## Al3As2Sb in I-4m2, uniaxial ε_[001] = +1.5%, ε_⊥ = 0
HSE06@PBE results
computed band gap: 1.8 eV

## HfMoN2 in P-3m1, -1.5% biaxial strain in the (0001) plane
PBE results
strain normal to the (0001) plane: 0.748 %

## copper cadmium hafnium oxide (Cu2CdHfO4) in I4mm
PBEsol results
density of states within about 0.2 eV of the Fermi level: 0.266 states/eV per atom

## nickel germanide (Ni5Ge3) in Cmmm
PBEsol results
formation energy: -0.3 eV/atom

## cadmium mercury selenide (CdHg2Se3) in P3m1
PBE results
remark: doubtful: the k-mesh, or the interpolation on it, may be too coarse
longitudinal speed of sound in a polycrystal: 2.995 km/s
transverse speed of sound in a polycrystal: 1.395 km/s
elastic Debye temperature: 149.8 K

## vanadium molybdenum nitride (VMoN2) in P6_3/mmc
PET-OMat-S (machine-learned potential) results
formation energy: -0.9 eV/atom

## ReSeTe in P63mc
r2SCAN results
computed band gap: 0.0 eV

## Gd-Zn-Pb compound GdZnPb in P6_3/mmc
PBE results
computed band gap: 0.0 eV

## aluminum bismuth iron oxide (AlBi2FeO6) in R3
PBEsol results
formation energy: -1.7 eV/atom

## ordered Si0.5Ge0.5 in Pmma, biaxial ε_∥ = -3%, (100) plane
PBEsol results
volume: 20 Å³/atom

## CuAu-I ordered In0.5Ga0.5As, biaxial ε_∥ = +1.6%, (001) plane
r2SCAN results
strain normal to the (001) plane: -1.540 %

## ordered AlP0.25As0.5Sb0.25 in R3m
PBEsol results
elastic constant C13: 37.00 GPa
elastic constant C33: 136.5 GPa
elastic constant C44: 31.99 GPa
Poisson's ratio (Hill average): 0.272
Vickers hardness (empirical estimate): 5.593 GPa
longitudinal speed of sound in a polycrystal: 5.746 km/s

## Mn-Co-Ni compound MnCoNi2 in Pmmm, biaxial ε_∥ = +1%, (010) plane
PBEsol results
density of states within about 0.4 eV of the Fermi level: 1.272 states/eV per atom
largest spin moment on one atom: 2.899 μB
energy relative to the unstrained cell: 1.564 meV/atom
mean in-plane stress, positive in tension: 2.397 GPa

## GeAs2S2Te2 in R3m
rev-vdW-DF2 results
volume: 24 Å³/atom

## HfZrCN in P4/mmm
SevenNet-l3i5 (machine-learned potential) results
lowest optical phonon at the zone centre (negative if imaginary): 154.9 cm⁻¹

## potassium lanthanum zirconium oxide (KLaZr2O6) in Fm-3m
vdW-DF-C09 results
remark: doubtful: it includes the strain energy of another functional's geometry
energy relative to the Pmma structure: 131.2 meV/atom

## MoHfAs2O2 in C2/m
r2SCAN results
density: 7.722 g/cm³
mean distance to the nearest neighbour: 2.152 Å
lattice constant a: 12.42 Å
lattice constant b: 3.342 Å
lattice constant c: 9.668 Å
β of the conventional cell: 101.9 °

## titanium gallium oxide (TiGaO3) in R3c, cell parameters taken from TiInO3
PBEsol results
density of states within about 0.2 eV of the Fermi level: 0.448 states/eV per atom
spin polarisation near the Fermi level: 61.12 %
largest spin moment on one atom: 0.527 μB

## HfCdSi2O7 in C2, biaxial ε_∥ = -0.8%, (100) plane
PBEsol results
computed band gap: 3.7 eV

## Nb4O5S5 in P-1
PBE results
formation energy: -1.6 eV/atom

## ScGaSb2 in R-3m
optB88-vdW results
formation energy: -0.3 eV/atom

## gallium(III) sulfide in P-3m1, cell parameters taken from In2S3
PBE0 results
computed smallest direct gap: 2.111 eV
experiment: unstrained Ga2S3 (Cc): band gap = 3.2 eV

## Hg-In compound HgIn in R-3m
LDA+SOC results
density of states within about 0.2 eV of the Fermi level: 0.428 states/eV per atom
mean Fermi velocity: 12.14 10⁵ m/s

## NaO4I in I41/a, +1.2% uniaxial strain along [110]
AM05 results
computed band gap: 1.9 eV

## lead tin selenide (Pb3SnSe4) in P4/mmm, +2.4% axial strain in the [110] direction
rSCAN results
volume: 29 Å³/atom

## A15 V3Ge in Pm-3n, -3% biaxial strain in the (001) plane
r2SCAN results
computed band gap: 0.0 eV
experiment: unstrained V3Ge (Pm-3n): band gap = 0 eV (a metal, no gap)

## cobalt magnesium fluoride (CoMgF4) in Cmmm
SevenNet-0 (machine-learned potential) results
remark: without LO-TO splitting
highest zone-center phonon: 420 cm-1

## PtCu2Al3 in P4/mmm
MACE-MPA-0 (machine-learned potential) results
remark: without LO-TO splitting
highest zone-center phonon: 330 cm-1

## ordered AgI0.75Cl0.25 in Pm-3m
LDA results
lowest optical phonon at the zone centre (negative if imaginary): -27.75 cm⁻¹

## gallium trichloride, atomically thin sheet
HSEsol results
computed smallest direct gap: 5.498 eV

## Cd2SSe in P4/nmm
SevenNet-l3i5 (machine-learned potential) results
volume: 22 Å³/atom

## Ni3PtGeSi in P3m1
PBEsol results
volume: 12 Å³/atom